DFT results

cubic Zr3GaH in Pm-3m, cubic / linear response in PBEsol / electron-phonon coupling constant λ 0.61
cubic Ti2RuIr in Fm-3m, cubic / linear response in PBEsol / electron-phonon coupling constant λ 1.32
tetragonal LaRhP in I4_1md, tetragonal / linear response in PBEsol / electron-phonon coupling constant λ 0.63 [experiment: electron–phonon coupling constant = 0.52 (by McMillan's formula, review quoting the group's 2014 measurements)]
Ti6AuSb in Pm-3 / linear response in PBEsol / electron-phonon coupling constant λ 0.38